DFT results

crystal & space group & case & functional & remark & result & measured \\
\hline
Al5Ga3P7Sb & Cm & - & rSCAN & doubtful: it includes the strain energy of another functional's geometry & E_form -0.58 eV atom⁻¹ & - \\
BiSbSeTe2 & R3m & sheet, 1 layer & HSE06 & doubtful & CBM depth below vacuum 4.63 eV & - \\
Zn5S4Te & I-4m2 & (100)-oriented surface, 3.9 Å film & r²SCAN & doubtful: the cells may differ in a second way, such as a distortion that only some of them made, so their differences needn't come from the stated change & surface energy 0.36 J/m2 & - \\
WMoO4 & Cmmm & (100) surface, 3.5 Å film & PBEsol & - & average nearest-neighbor distance 1.945 Å; film thickness measured between the outermost atomic centers 2.691 Å; minimum distance between any two atoms 1.901 Å & - \\
CdHg3Te4 & P-43m & - & PBEsol & - & mass density 7.384 g cm⁻³; average nearest-neighbor distance 2.815 Å; lattice parameter a 6.506 Å; avg. distance from Hg to its 4 NNs 2.819 Å; avg. distance from Cd to its 4 NNs 2.812 Å & - \\
HgZnTe2 & P3m1 & (11-20)-oriented surface, 8.9 Å film & PBEsol & - & VBM depth below vacuum 5.22 eV & - \\
willemite-II Si3N4 & I-43d & C substituting for N, 6.25% C & revPBE & - & net spin magnetic moment per cell 1 Bohr magnetons; highest spin moment of any atom 0.509 Bohr magnetons & - \\
W3Mo & P21/m & (010)-oriented surface, 8.9 Å film & PET-OMAD-S (machine-learned potential) & - & surface energy 3.36 J/m2 & - \\
BiVC2 & P3m1 & sheet, 1 layer & PBE+D3(BJ) & - & calculated bandgap 0.00 eV & - \\
TaMoN2 & P-3m1 & (10-10)-oriented surface, 9.9 Å film & optB86b-vdW & - & average DOS within approximately ±0.2 eV of the Fermi level 0.414 states/eV per atom & - \\
TlPb & R-3m & Ga substituting for Tl, 6.25% Ga & PBE & - & average DOS within approximately ±0.4 eV of the Fermi level 0.385 states/eV per atom & - \\
anti-NiAs-type NbN & - & (10-10)-oriented surface, 5.1 Å film & PBEsol & - & average nearest-neighbor distance 2.113 Å; film thickness measured between the outermost atomic centers 3.786 Å; minimum distance between any two atoms 2.097 Å & - \\
W2Mo & Cmmm & (010)-oriented surface, 14.3 Å film & MACE-MPA-0 (machine-learned potential) & - & surface energy 3.68 J/m2 & - \\
CrB-type CaSi & - & (001)-oriented surface, 13.5 Å film & PBEsol & - & average nearest-neighbor distance 2.727 Å; film thickness measured between the outermost atomic centers 12.06 Å; minimum distance between any two atoms 2.372 Å & - \\
Hf4ZrTi3S16 & P-3m1 & neutral Li interstitial, 24-atom cell & PBE+D3(BJ) & doubtful & net spin magnetic moment per cell 0.159 Bohr magnetons; highest spin moment of any atom 0.030 Bohr magnetons & - \\
Ga2TeSe & P3m1 & freestanding sheet, 2 layers & HSE06@PBE & - & calculated minimum direct energy gap 1.685 eV & GaTe0.5Se0.5 (alloy, monoclinic, C2/m): band gap 1.8 eV (nanostructure, photoluminescence) \\